C3H5F6FeN4O3P (P-1): calculated and measured properties

Volume
- calculated, r²SCAN+rVV10: 11.5 Å³/atom
- experiment: 12.55 Å³/atom (173 K, diffraction)